Compound	Symmetry	Method	Formation energy [eV per atom]	observed
actinium germanide Ac5Ge3	#193	r2SCAN meta-GGA	-0.7	-
copper beryllium phosphide CuBeP	#129	r2SCAN meta-GGA	-0.1	-
Laves phase KBi2	-	r2SCAN meta-GGA	-0.4	-
GaSb(PO4)2	#5	r2SCAN meta-GGA	-2.1	-
tetragonal LaC2	-	r2SCAN meta-GGA	-0.3	formation enthalpy = -17 kcal/mol (298 K)
Ba15Be4O12Te7	#166	r2SCAN meta-GGA	-2.6	-
layered α-LiAlO2	-	r2SCANh	-3.0	LiAlO2 (γ, P41212): formation enthalpy = -1188.7 kJ/mol (298.15 K, solution calorimetry)
bismuth sulfide Bi2S3	#164	r2SCAN+D4	-0.4	Bi2S3 (Pnma): formation enthalpy = -143.1 kJ/mol (298 K, tabulated standard enthalpy of formation)
Li2TiVN3	R3m	r2SCAN meta-GGA	-1.2	-
H2SO4	#15	r2SCAN+D4	-1.2	H2SO4 (phase not stated): formation enthalpy = -193.1 kcal/mol (from rhombic sulfur and gaseous elements)
SrRhSi	P4/nmm	r2SCAN meta-GGA	-0.8	-
intermetallic AuBi	#194	r2SCAN meta-GGA	0.0	-
rubidium silver vanadium sulfide RbAg2VS4	#121	r2SCAN+rVV10	-0.8	-
lithium hafnium nitride LiHf2N3	#12	optB86b-vdW	-1.7	-
Rb6Hg3Ge4O12	#1	r2SCAN meta-GGA	-1.6	-
SrMnZnAs2	P3m1	r2SCAN meta-GGA	-0.9	-
SnGe3Te4	#160	r2SCAN+rVV10	-0.1	-
AgCdBr3	R-3	HSE06 hybrid DFT	-0.8	-
Sc3HgC	Pm-3m	r2SCAN meta-GGA	-0.7	-
intermetallic Li2Al	#63	r2SCAN meta-GGA	-0.1	-
thorium chloride ThCl2	#166	rev-vdW-DF2	-2.0	-
titanium palladium antimonide Ti4PdSb	#97	r2SCAN meta-GGA	-0.3	-
Ag2Sb4Te3	#164	r2SCAN meta-GGA	0.0	-
calcium lead sulfide Ca3PbS4	#47	HSE06 hybrid DFT	-1.9	-
indium tantalum sulfide InTaS2	#194	vdW-DF-cx	-0.9	-
Al4CS4	Cmc21	r2SCAN meta-GGA	-0.9	-
TiP2S7	#43	r2SCAN meta-GGA	-0.6	-
RbAgTe	P4/nmm	HSE06+D3	-0.7	-
Mg3TeO6	#148	HSE06 hybrid DFT	-2.2	-
intermetallic LuRh	#221	r2SCAN+rVV10	-1.0	-
KBeAs	C2/m	r2SCAN meta-GGA	-0.6	-
Ga4Te7Cl2	P2/m	r2SCAN+rVV10	-0.5	-